First-principles data

Measurements on B2Y (P6/mmm) find a = 3.298, c = 3.843 Å (hexagonal). AlB2-type B2Y (P6/mmm) was studied in vdW-DF3-opt2, where its lattice constant a equals 3.282 Å and its lattice constant c equals 3.845 Å.
As measured, Bi2Te3 (R-3m) has a = 4.383 Å (rhombohedral alpha, hexagonal setting). rhombohedral Bi2Te3 (R-3m) was studied in RPBE (remark: it relaxed far from the starting structure), where its lattice constant a equals 4.486 Å and its lattice constant c equals 39.211 Å.
Within r2SCAN0, Ni3P (I-4) is found to have a net moment of 0.2 μB per atom.
Within BLYP, rock-salt CrN (Fm-3m) is found to have a theoretical band gap of 0.0 eV.